At the r²SCAN+rVV10 level, Mo2Te3Se (P3m1) shows a total magnetic moment per atom of 0.00 μB per atom.
According to AFQMC on cohesion (against r²SCAN), O4 Sn1 Zr1 (#65) has a cohesive energy correction ΔE$_{coh}$ from AFQMC of 0.11 eV per atom.
According to r2SCAN meta-GGA, K3 O4 Sb1 (#13) has a volume of 16.2 Å^3/atom.
At the r2SCAN meta-GGA level, Al5 Co4 Si1 (#12) shows a density of 5.09 g/cm^3, an E$_{compound}$ − E$_{competing}$ phases of 99 meV atom⁻¹, a cohesive energy of 4.54 eV per atom and a total density of states (TDOS) at E$_F$ of 0.54 per eV per atom.
At the r2SCAN meta-GGA level, Al4 Ca1 H2 O12 Si2 (#9) shows a total magnetic moment per atom of 0.00 μB per atom.
At the r2SCAN meta-GGA level, skutterudite-type nickel triphosphide shows a bulk modulus K of 127 GPa.
According to r2SCAN meta-GGA, Hf1 Nb1 Sn1 (#139) has a shear modulus of 39 GPa and a tensile modulus of 108 GPa.
According to derived from G0W0@HSE06, Sr2Sc2O5 (C2/m) has a G0W0 correction to the HSE06 band gap of 1.01 eV.
According to r2SCAN meta-GGA, Ga1 O4 Ru1 (#14) has a volume of 10.3 Å^3/atom.
At the r2SCAN meta-GGA level, Ti6Sn2N (P-3m1) shows a computed band gap of 0.00 eV.
As measured, NbN (Fm-3m) has a volume of 10.57 Å³/atom (diffraction). At the r2SCAN meta-GGA level, ε-niobium nitride (#194) shows a volume of 10.9 Å^3/atom.
At the diffusion Monte Carlo on cohesion (with LDA's fixed nodes, against r²SCAN) level, Ba1 N2 Si1 (#64) shows a cohesive energy correction ΔE$_{coh}$ from diffusion quantum Monte Carlo of 0.02 eV per atom.
At the r2SCAN meta-GGA level, Ga2 Mg2 N4 Sr1 (#12) shows a formation energy per atom of -0.83 eV per atom.
At the r2SCAN meta-GGA level, RuNbO4 (I41md) shows a density of 6.39 g/cm^3, an E$_{compound}$ − E$_{competing}$ phases of 18 meV atom⁻¹, a cohesive energy of 6.13 eV per atom and a total density of states (TDOS) at E$_F$ of 0.11 per eV per atom.
According to the RPA on the bulk modulus (on r²SCAN's orbitals), Mg1 Ni2 Si2 (#63) has a random phase approximation (RPA) bulk modulus B of 125 GPa.
Experiment gives Ti3SiC2 (P63/mmc) a work function of 5.07 eV. According to r2SCAN meta-GGA, the (10-12) surface of Ti3SiC2 (P63/mmc) has an electron work function of 3.49 eV.
At the HSE06 hybrid DFT level, Li2SnTe3 (Cc) shows a computed band gap of 1.57 eV.
According to r2SCAN meta-GGA, Fe3Ir8 (C2/m) has an energy gain ΔE of the spin-spiral (SS) state vs. the lowest collinear state of 0.0 meV per magnetic atom, a deviation from collinearity of the nearest mutually rotated spins in the spin spiral of 0.00 deg and a spin rotation per unit length along the spiral propagation direction of 0 ° per nm.
When YCrB4 (Pbam) is measured, the band gap is 0.17 eV. At the HSE06 hybrid DFT level, YCrB4 (Pbam) shows a computed band gap of 0.00 eV.
At the r2SCAN meta-GGA level, Mn1 Ni4 Y1 (#216) shows a shear modulus of 59 GPa and a tensile modulus of 157 GPa.
At the r2SCAN meta-GGA level, YIr3 (R-3m) shows a volume of 17.6 Å^3/atom.
At the r²SCAN+rVV10 level, Al2 Se1 Si1 (#122) shows a total magnetic moment per atom of 0.00 μB per atom.
Measurements on CeSiO4 (I41/amd) find a volume of 12.49 Å³/atom (diffraction). At the HSE06 hybrid DFT level, CeSiO4 (I41/amd) shows a volume of 12.5 Å^3/atom.
Measurements on Rb2Se (Fm-3m) find a volume of 42.97 Å³/atom (diffraction). At the r2SCAN meta-GGA level, antifluorite rubidium selenide (#225) shows a volume of 43.5 Å^3/atom.